DFT results

PET-OMat-S (machine-learned potential) run on cubic Sn7C (P-43m), (001) biaxial strain, ε = -3% finished: lowest zone-center optical phonon frequency (negative if imaginary) = 27.19 1/cm
PBEsol+D3 run on cubic HgCsCl3, +1.5% [110] uniaxial strain, lateral dimensions fixed finished: lowest zone-center optical phonon frequency (negative if imaginary) = 42.31 1/cm
DFT-PBEsol run on orthorhombic ordered Ga0.5Al0.5N (Pmn21), at 6 GPa finished: lowest zone-center optical phonon frequency (negative if imaginary) = 155.3 1/cm, average high-frequency dielectric constant = 5.041, long-wavelength index of refraction (isotropic average) = 2.245; vs experiment: Ga0.5Al0.5N (alloy, P63mc): electronic permittivity 4.4 (film, in the basal plane, infrared ellipsometry)
DFT-r2SCAN run on ThBi2 (P4/nmm), at 2 GPa finished: lowest zone-center optical phonon frequency (negative if imaginary) = 42.28 1/cm
MACE-MPA-0 (machine-learned potential) run on monoclinic Sn4Ni3Co (P2/m) finished: lowest zone-center optical phonon frequency (negative if imaginary) = 64.58 1/cm
PET-OMAD-S (machine-learned potential) run on Ge3C (P3m1) finished: lowest zone-center optical phonon frequency (negative if imaginary) = -232.5 1/cm
PET-MAD-S 1.6 (machine-learned potential) run on orthorhombic W5Ti2 (Fmmm) finished: lowest zone-center optical phonon frequency (negative if imaginary) = 35.41 1/cm
SevenNet-0 (machine-learned potential) run on orthorhombic SnZnCdO4 (Pmma) finished: lowest zone-center optical phonon frequency (negative if imaginary) = 43.77 1/cm
DFT-r2SCAN run on hexagonal Ga2La (P6/mmm) finished: lowest zone-center optical phonon frequency (negative if imaginary) = 54.55 1/cm
DFT-PBE run on orthorhombic Ni4CuY (Cmmm) finished: lowest zone-center optical phonon frequency (negative if imaginary) = 88.84 1/cm
PET-OMat-S (machine-learned potential) run on trigonal NbTi2N3 (P-3m1) finished: lowest zone-center optical phonon frequency (negative if imaginary) = 130.7 1/cm
MACE-MPA-0 (machine-learned potential) run on LaYSc2O6 (Fm-3m) finished: lowest zone-center optical phonon frequency (negative if imaginary) = -309.3 1/cm
PET-OMat-S+D3(BJ) (machine-learned potential) run on gallium(III) antimonide (GaSb), (110) biaxial strain, ε = +1.5% finished: lowest zone-center optical phonon frequency (negative if imaginary) = 214.1 1/cm
MEAM (force field) run on orthorhombic NiFe5Mn2 (Amm2) finished: lowest zone-center optical phonon frequency (negative if imaginary) = 97.91 1/cm
PET-OMAD-S (machine-learned potential) run on tetragonal Sr2CuCBr (P4/mmm) finished: lowest zone-center optical phonon frequency (negative if imaginary) = 20.58 1/cm
PBE+D3(BJ) run on monoclinic arsenic(III) telluride (As2Te3) (C2/m) finished: lowest zone-center optical phonon frequency (negative if imaginary) = 47.45 1/cm
LDA+U run on KLaTi2O6 (Fm-3m) finished: lowest zone-center optical phonon frequency (negative if imaginary) = -167.0 1/cm
GFN1-xTB (tight binding) run on tetragonal ordered Ge0.75Si0.25 (P-4m2) finished: lowest zone-center optical phonon frequency (negative if imaginary) = 69.91 1/cm
PET-MAD-S 1.6+D3(BJ) (machine-learned potential) run on tetragonal PbHfBa2O6 (P4/mmm), (001) biaxial strain, ε = +3% finished: lowest zone-center optical phonon frequency (negative if imaginary) = 36.16 1/cm
BLYP run on orthorhombic CuBiSrS3 (Cmcm) finished: lowest zone-center optical phonon frequency (negative if imaginary) = 35.57 1/cm
DFT-PBEsol run on hexagonal rhenium diboride, +1% [1-100] uniaxial strain finished: lowest zone-center optical phonon frequency (negative if imaginary) = 150.3 1/cm
rigid-ion Morse (force field) run on rhombohedral scandium(III) oxide (Sc2O3) (R-3c), -1% [1-100] uniaxial strain finished: lowest zone-center optical phonon frequency (negative if imaginary) = 259.5 1/cm
RPBE run on löllingite-type ruthenium diarsenide, +1.5% [010] uniaxial strain finished: lowest zone-center optical phonon frequency (negative if imaginary) = 123.5 1/cm
MACE-MPA-0+D3(BJ) (machine-learned potential) run on B3N2P (Cm) (remark: doubtful: it relaxed to a cell whose proportions differ from the given one's by over 8%) finished: lowest zone-center optical phonon frequency (negative if imaginary) = 220.0 1/cm
DFT (LDA) run on tetragonal SnInAg6 (P4/mmm) finished: lowest zone-center optical phonon frequency (negative if imaginary) = 61.73 1/cm
DFT-PBE run on cobalt dichloride (CoCl2), 2D sheet, in-plane εxx = εyy = +2.4% finished: lowest zone-center optical phonon frequency (negative if imaginary) = 146.7 1/cm
DFT-PBEsol run on wurtzite zinc(II) selenide finished: lowest zone-center optical phonon frequency (negative if imaginary) = 53.10 1/cm
DFT-PBEsol run on tetragonal AgNa2KO2 (I4mm) finished: lowest zone-center optical phonon frequency (negative if imaginary) = 85.02 1/cm
DFT-PBE run on tetragonal PbGeC2 (P-4m2), -2% [110] uniaxial strain finished: lowest zone-center optical phonon frequency (negative if imaginary) = 126.1 1/cm
DFT (LDA) run on tetragonal ordered Mg0.5Zn0.5O (P-4m2), +2.4% equibiaxial strain in (100), other strain components zero (remark: doubtful) finished: lowest zone-center optical phonon frequency (negative if imaginary) = 192.7 1/cm
MACE-MPA-0 (machine-learned potential) run on orthorhombic Sn8CuCo (C222) finished: lowest zone-center optical phonon frequency (negative if imaginary) = 39.89 1/cm
DFT-r2SCAN run on AlB2-type VB2 (P6/mmm), -3% biaxial strain in the (0001) plane finished: lowest zone-center optical phonon frequency (negative if imaginary) = 501.7 1/cm